{"formula": "M'-type YTaO4", "case": "(100) biaxial strain, ε = -1.5%", "xc": "DFT (PBEsol)", "calculated band gap [eV]": 3.9, "measured": "YTaO4 (P2/c): optical gap 5.1 eV (at an unstated temperature, from absorption and luminescence, on a powder)"}
{"formula": "OsRuAl4", "sg": "C2/m", "case": "+3.6% [010]/[100] shear strain", "xc": "DFT-LDA", "calculated band gap [eV]": 0.0}
{"formula": "Ge5C7", "sg": "Cm", "case": "at a pressure of 6 GPa", "xc": "r2SCAN meta-GGA", "calculated band gap [eV]": 0.0}
{"formula": "B1 PbSe", "xc": "HSE06 hybrid DFT", "calculated band gap [eV]": 0.6, "measured": "band gap 0.26 eV (NaCl type, at L)"}
{"formula": "BaPbSn2F8", "case": "sheet, -1.5% biaxial strain in its plane", "xc": "HSE06 hybrid DFT", "calculated band gap [eV]": 5.4}
{"formula": "AlVO3", "sg": "Pm-3m", "xc": "DFT (PBEsol)", "calculated band gap [eV]": 0.0}
{"formula": "ZrTi", "sg": "Pm-3m", "case": "at 15 GPa", "xc": "DFT-LDA", "calculated band gap [eV]": 0.0}
{"formula": "cubic BaTiO3", "sg": "Pm-3m", "case": "+2% uniaxial strain along [111]", "xc": "GW (G0W0 from PBE)", "calculated band gap [eV]": 2.8, "measured": "unstrained BaTiO3 (Pm-3m): band gap 3.41 eV (thermal gap from high-temperature equilibrium conductivity (above 600 C), conductivity minimum vs PO2)"}
{"formula": "Ba2ZrTiO6", "sg": "Fm-3m", "case": "+1.5% uniaxial deformation along [110]", "xc": "r2SCAN meta-GGA", "calculated band gap [eV]": 2.7, "measured": "unstrained Ba2ZrTiO6 (alloy, Pm-3m): band gap 3.3 eV (diffuse reflectance)"}
{"formula": "MgZnSi2O6", "sg": "Cm", "case": "in the MgZnGe2O6 lattice", "xc": "HSE06@PBE", "calculated band gap [eV]": 5.2}
{"formula": "BiPFe2O6", "sg": "R3m", "case": "spin polarization neglected", "xc": "DFT (PBEsol)", "calculated band gap [eV]": 0.0}
{"formula": "Au2AgSn2", "sg": "P3m1", "case": "in the Pd2AgSn2 lattice", "xc": "DFT (PBEsol)", "calculated band gap [eV]": 0.0}